1. tetragonal BeCuSn2As4 (beryllium copper tin arsenide) [I-42m]: GGA-PBEsol (remark: without LO-TO splitting) highest optical phonon frequency at Γ 499 cm^-1
2. triclinic Br4 I2 In1 Na1 Sr2 [P1], under an applied pressure of 0.5 GPa: r²SCAN lattice constant a 7.685 Å, cell length b 8.022 Å, unit-cell edge length c 8.204 Å, calculated density 3.831 g/cm3, mean nearest-neighbor separation 3.048 Å, shortest center-to-vertex distance in the Br coordination polyhedron 2.929 Å
3. trigonal Ba-Mg-Au-In compound BaMgAu2In2 [P-3m1]: HSEsol (remark: without LO-TO splitting) highest optical phonon frequency at Γ 194 cm^-1
4. kesterite-type Ag2ZnGeS4: HISS theoretical band gap 2.83 eV; vs expt.: Ag2ZnGeS4 (tetragonal, I-42m): band gap = 2.5 eV
5. orthorhombic Au2 S1 Te1 [Cmc21]: HSE06 (remark: doubtful: it relaxed to a cell whose proportions differ from the given one's by over 8%) D(E) averaged from about 0.4 eV below to about 0.4 eV above EF 0.136 states/eV per atom
6. monoclinic NaY2AgSe4 (sodium yttrium silver selenide) [P2/m], [010] axis strained uniaxially by -2%: WC theoretical band gap 1.36 eV
7. orthorhombic SnGe (tin germanide) [Pmna], [010] axis strained uniaxially by +1%: GFN1-xTB (tight binding) average volume per atom 28.4 A^3/atom
8. cubic CeO2, [001] axis strained uniaxially by +0.75%: PET-OMat-S+D3(BJ) (machine-learned potential) mean phonon thermal conductivity κph at a temperature of 300 K 13.84 W/m-K, phonon thermal conductivity perpendicular to the c-axis at room temperature 13.27 W/m-K, c-axis κ_lat at room temperature 14.96 W/m-K, average κL at room temperature (isotopically pure) 13.86 W/m-K; vs expt.: unstrained CeO2 (Fm-3m): thermal conductivity = 11.5 W/(m K) (ceramic, 311 K, bulk density 6.20 g/cm3, not fully dense), thermal conductivity = 14.1 W/(m K) (polycrystal, 95% dense, 295 K); unstrained CeO2 (cubic, Fm-3m): thermal conductivity = 12.1 W/(m K)
9. trigonal Cu2 O2 Pb1 Se2 Sr1 [P3m1], in the unit cell of SrPbCu2O2S2: r²SCAN+rVV10 D(E) averaged from about 0.2 eV below to about 0.2 eV above EF 0.690 states/eV per atom
10. hexagonal Mg-La-Zn compound Mg2LaZn3 [P6/mmm]: r²SCAN lattice constant a 5.637 Å, unit-cell edge length c 4.435 Å, calculated density 5.220 g/cm3, mean nearest-neighbor separation 2.835 Å
11. orthorhombic Sc-Ag-Al compound ScAgAl [Amm2]: PET-OMat-S (machine-learned potential) Debye temperature (elastic) 358.9 K
12. hexagonal Ba1 Cd1 O1 Se1 [P63mc]: r²SCAN average volume per atom 25.5 A^3/atom